Simulation summary

formula & space group & system & functional & remark & result & experiment \\
\hline
GaAlBP$_{3}$ & P3m1 & - & HSEsol & - & calculated largest eigenvalue gap in the neighborhood of the Fermi level 1.577 eV; calculated HOMO-LUMO gap 1.577 eV & - \\
InAl$_{2}$As$_{3}$ & Cc & - & hybrid DFT (HSE06) & - & calculated largest eigenvalue gap in the neighborhood of the Fermi level 1.962 eV; calculated HOMO-LUMO gap 1.962 eV & - \\
1T-SnSe$_{2}$ & P$\bar{3}$m1 & Ti$_{Sn}$, on 1 of 9 sublattice sites & HSE12s & - & calculated largest eigenvalue gap in the neighborhood of the Fermi level 1.038 eV; calculated HOMO-LUMO gap 1.038 eV & undoped SnSe2 (CdI2 type, P-3m1): band gap = 0.97 eV (single crystal, 300 K, indirect, forbidden transitions, optical absorption edge) \\
AuAgF6 & P312 & - & hybrid DFT (HSE06) & - & calculated largest eigenvalue gap in the neighborhood of the Fermi level 1.467 eV; calculated HOMO-LUMO gap 1.467 eV & - \\
BaWO4 & C2/c & Co substituting for W, 1 in 4 & r2SCAN+rVV10 & doubtful & calculated largest eigenvalue gap in the neighborhood of the Fermi level 1.987 eV & - \\
YInO$_{3}$ & P6$_{3}$cm & Sb$_{In}$, on 1 of 6 sublattice sites & DD-RSH-CAM & - & calculated largest eigenvalue gap in the neighborhood of the Fermi level 3.106 eV; calculated HOMO-LUMO gap 3.106 eV & undoped YInO3 (P63cm): band gap = 3.8 eV (powder, diffuse reflectance edge) \\
AgZnPO$_{4}$ & I$\bar{4}$ & Sb$_{P}$, on 1 of 5 sublattice sites & r2SCANh & - & calculated largest eigenvalue gap in the neighborhood of the Fermi level 2.697 eV; calculated HOMO-LUMO gap 2.697 eV & - \\
chalcopyrite CuInS$_{2}$ & - & Bi$_{Cu}$, on 1 of 8 sublattice sites & LC-ωPBE & - & calculated largest eigenvalue gap in the neighborhood of the Fermi level 5.458 eV; calculated HOMO-LUMO gap 5.458 eV & undoped CuInS2 (I-42d): band gap = 1.57 eV \\
Cd5HgS2Se4 & P3 & - & hybrid DFT (HSE06) & - & calculated largest eigenvalue gap in the neighborhood of the Fermi level 1.356 eV; calculated HOMO-LUMO gap 1.356 eV & - \\
V$_{2}$Ti$_{2}$O$_{7}$ & C2/m & Nb$_{Ti}$, on 1 of 6 sublattice sites & r2SCAN0 & - & calculated largest eigenvalue gap in the neighborhood of the Fermi level 1.887 eV; net spin magnetization integrated over the cell 13 μB; largest local spin magnetic moment μ$_{spin}$ 2.009 μB & - \\
cubic Rb$_{2}$TiF$_{6}$ & - & S$_{F}$, on 1 of 24 sublattice sites & HISS & doubtful & calculated largest eigenvalue gap in the neighborhood of the Fermi level 3.171 eV & - \\
RbCrO3Cl & P21/c & neutral O interstitial, 24-atom cell & GW (G₀W₀@r2SCAN) & - & calculated largest eigenvalue gap in the neighborhood of the Fermi level 5.617 eV; calculated HOMO-LUMO gap 5.617 eV & - \\
HfSn$_{3}$S$_{3}$Se$_{5}$ & P3m1 & - & HSE06+D3(BJ) & - & calculated largest eigenvalue gap in the neighborhood of the Fermi level 1.065 eV; calculated HOMO-LUMO gap 1.065 eV & - \\
Ca2SiS4 & Fddd & Na substituting for Ca, 1 in 8 & hybrid DFT (HSE06) & - & calculated largest eigenvalue gap in the neighborhood of the Fermi level 2.967 eV; calculated HOMO-LUMO gap 0.792 eV; largest local spin magnetic moment μ$_{spin}$ 0.277 μB & - \\
MgHg$_{5}$SeTe$_{5}$ & P1 & Va$_{Hg}^{0}$ (site 3 of 5), 36-atom host supercell & hybrid DFT (HSE06) & - & calculated largest eigenvalue gap in the neighborhood of the Fermi level 0.396 eV; calculated HOMO-LUMO gap 0.000 eV & - \\
MgZnSSe & P6$_{3}$mc & Mg$_{Zn}^{0}$, 32-atom host supercell & hybrid DFT (HSE06) & - & calculated largest eigenvalue gap in the neighborhood of the Fermi level 3.213 eV; calculated HOMO-LUMO gap 3.213 eV & - \\
Cd$_{3}$Hg$_{2}$ZnSe$_{6}$ & Pm & - & LC-ωPBE & - & calculated largest eigenvalue gap in the neighborhood of the Fermi level 5.523 eV; calculated HOMO-LUMO gap 5.523 eV & - \\
Mg$_{3}$Zn$_{4}$Se$_{7}$ & R3m & Va$_{Se}^{0}$ (site 4 of 7), 42-atom host supercell & hybrid DFT (HSE06) & - & calculated largest eigenvalue gap in the neighborhood of the Fermi level 2.286 eV; calculated HOMO-LUMO gap 2.286 eV & - \\
Sr$_{2}$SnO$_{4}$ & P4$_{2}$/ncm & Se$_{O}$ (site 2 of 3), on 1 of 16 sublattice sites & vdW-DF-cx & - & calculated largest eigenvalue gap in the neighborhood of the Fermi level 1.736 eV; calculated HOMO-LUMO gap 1.736 eV & undoped Sr2SnO4 (Cmce): optical gap = 4.6 eV (roughly, at an unstated temperature, by optical absorption) \\
Ca$_{2}$SnO$_{4}$ & Pbam & Pt$_{Sn}$, on 1 of 4 sublattice sites & hybrid DFT (HSE06) & - & calculated largest eigenvalue gap in the neighborhood of the Fermi level 3.586 eV; calculated HOMO-LUMO gap 3.586 eV & undoped Ca2SnO4 (Pbam): band gap = 5.05 eV \\
tetragonal ZrO$_{2}$ & - & Te$_{Zr}$, on 1 of 8 sublattice sites & hybrid DFT (HSE06) & - & calculated largest eigenvalue gap in the neighborhood of the Fermi level 4.427 eV; calculated HOMO-LUMO gap 4.427 eV & undoped ZrO2 (tetragonal, P42/nmc): band gap = 5.8 eV \\
NbCl$_{2}$BrI & Immm & S$_{Cl}$, on 1 of 12 sublattice sites & EV93 & - & calculated largest eigenvalue gap in the neighborhood of the Fermi level 0.873 eV; calculated HOMO-LUMO gap 0.873 eV & - \\
ADP (H$_{6}$PNO$_{4}$) & I$\bar{4}$2d & Ge$_{P}$, on 1 of 4 sublattice sites & DD-RSH-CAM & doubtful: the run may have ended in a false, metastable or unconverged electronic or spin state & calculated largest eigenvalue gap in the neighborhood of the Fermi level 6.492 eV; calculated HOMO-LUMO gap 0.000 eV & undoped H6PNO4 (I-42d): optical gap = 6.8 eV (approximate one-photon absorption edge) \\
GaAl$_{3}$P$_{3}$Sb & R3m & As$_{P}$, As doping level: 16.7% & DFT (PBEsol) & - & calculated largest eigenvalue gap in the neighborhood of the Fermi level 0.452 eV; calculated HOMO-LUMO gap 0.452 eV & - \\